Simulation summary

Formula  Space group  System  Theory  Remark  Result  lab value
monoclinic Ti3Co7  #12  -  MACE-MPA-0 (machine-learned potential)  without LO-TO splitting  maximum zone-center phonon frequency (no LO-TO splitting) 279 1/cm  -
Fe3MnNi12  P4/mmm  -  hybrid DFT (HSE06)  -  electronic density of states near the Fermi level (within about 0.4 eV) 0.146 states/eV per atom; degree of spin polarisation around E_F 21.01 %; highest spin moment of any atom 3.969 μ_B  -
orthorhombic CuCd2ScTe4  #42  -  hybrid DFT (HSE06)  -  volume 33.0 Å³ per atom  -
rhombohedral CaPO3  #148  -  DFT (PBEsol)  -  theoretical band gap 1.62 eV  -
orthorhombic BaLaCuS2Se  #63  (100) biaxial strain, ε = +1.5%  SevenNet-l3i5 (machine-learned potential)  -  strain energy per atom 2.937 meV atom⁻¹; mean in-plane stress σ_∥ (positive = tensile) 1.136 GPa  -
rhombohedral Pb4SnS2Se3  #160  -  DFT (r2SCAN)  -  unit cell dimension a 4.288 Å; cell parameter along the c axis 52.53 Å; crystal density 7.435 g/cm³; mean nearest-neighbour distance 3.010 Å  -
C2N4O4S3  C2/c  at 3 GPa  r2SCAN+D3(BJ)  -  unit cell dimension a 12.93 Å; lattice constant b 8.110 Å; cell parameter along the c axis 7.901 Å; crystal density 2.369 g/cm³; mean nearest-neighbour distance 1.377 Å; shortest S–X distance (X in the first shell) 1.557 Å  C2N4O4S3 (C2/c): b = 8.436 Å (single crystal, 293 K, single-crystal X-ray diffraction, on the paper's own axes)
orthorhombic Co2Ni2Cu3  #44  -1% uniaxial strain parallel to [001]  DFT (PBEsol)  -  magnetic moment 0.60 Bohr magnetons per atom  -
tetragonal Ga2S2Te  #109  -  hybrid DFT (HSE06)  -  theoretical smallest valence-to-conduction band gap at the same k-point 3.196 eV  -
monoclinic Ni2AgCu5  #12  +2% uniaxial strain parallel to [001]  hybrid DFT (HSE06)  -  theoretical band gap 0.00 eV  -
tetragonal BeHg4Te5  #82  (001) biaxial strain, ε = +0.8%  optPBE-vdW  -  volume 34.1 Å³ per atom  -
orthorhombic Ti6Co4Si3Ge3  #38  -  DFT (r2SCAN)  -  crystal density 6.175 g/cm³; mean nearest-neighbour distance 2.374 Å; unit cell dimension a 12.31 Å; lattice constant b 3.708 Å; cell parameter along the c axis 9.721 Å; mean first-shell distance ⟨R⟩ for the Ti site 2.934 Å  -